Calculated properties

Crystal	Symmetry	Case	Functional	Remark	Calculated bandgap [eV]	experimental value
Sc4Pd2Ag	-	(0001) film, about 15 Å thick (on the ordered crystal's own axes), with Lu for the outermost Sc	r2SCAN	-	0.00	-
AlNi$_2$P	P2$_1$/c, No. 14	(001) face, 7.8 Å film	HISS	-	0.00	-
GeO$_2$	C2/m, No. 12	-	HISS	-	5.53	GeO2 (rutile, P42/mnm): optical gap 5.35 eV (direct-allowed transition)
CoLaP$_2$Pd	-	slab model of the (110) surface, about 8 Å thick ({100} on the underlying tetragonal axes), with Ni for the outermost Co	HISS	-	0.00	-
NiPd$_3$S$_8$	R$\bar{3}$m, No. 166	-	HSE06+D3	-	0.71	-
CdS	R3m, No. 160	(11$\bar{2}$0) face, 6.2 Å film	r2SCAN	-	2.34	bulk CdS (P63mc): band gap 2.4 eV (295 K)
Ti3Zn2O	P4132	(001) surface, 6.7 Å film	HSE06	-	0.00	-
VMoMnFeAl	R3m	(11-20) surface, 6.1 Å film	HISS	-	0.00	-
AgCaLaY	P4mm, No. 99	(110) face, 10.2 Å film	optB88-vdW	-	0.00	-
O$_4$WZn	P2$_1$/c, No. 14	-	PBEsol	doubtful: the cells may differ in a second way, such as a distortion that only some of them made, so their differences needn't come from the stated change	0.79	-
Co$_4$Pt	I4/m, No. 87	(110) face, 8.0 Å film	PBEsol+DMFT	-	0.00	-
Na$_2$O$_6$TeZr	R$\bar{3}$, No. 148	-	sX-LDA	-	4.60	-
AgO$_2$Rb	Cmcm, No. 63	(100) face, 4.6 Å film	HISS	-	3.65	-
Co$_5$FeGa$_6$	Immm, No. 71	(001) face, 6.0 Å film	HISS	-	0.00	-
Ca3VN3	Cmcm	(001) surface, 12.5 Å film	HISS	-	1.28	-
O$_2$SrZn	Pnma, No. 62	(100) face, 14.5 Å film	HSE06	doubtful: the cells may differ in a second way, such as a distortion that only some of them made, so their differences needn't come from the stated change	2.39	O2SrZn (Pnma): band gap 3.95 eV (nanostructure, optical absorption edge)
Al$_3$Ga$_2$Zr	C2/c, No. 15	(001) face, 15.6 Å film	LDA	-	0.00	-
Al$_9$NbTi$_2$	Immm, No. 71	(001) face, 17.2 Å film	HSE06	-	0.00	-
Cd$_3$MgTe$_4$	Pm$\bar{3}$m, No. 221	-	PBEsol	-	0.00	-
Fe2Co4CGe2	I4/mmm	-	PBEsol	-	0.00	-
AuIn	Cmcm, No. 63	(001) face, 8.5 Å film	PBEsol	-	0.00	bulk AuIn (phase not stated): band gap 0 eV (a metal, no gap)
Au$_2$GeSiY$_2$	Cm, No. 8	-	PBEsol	-	0.00	-
K$_4$Pt$_2$SeTe$_3$	Cm, No. 8	-	r2SCAN	-	1.02	-
Cl$_6$HgK$_2$Mn	P$\bar{1}$, No. 2	(110) face, 10.8 Å film	HISS	not the ground state; doubtful: the cells may differ in a second way, such as a distortion that only some of them made, so their differences needn't come from the stated change	4.14	-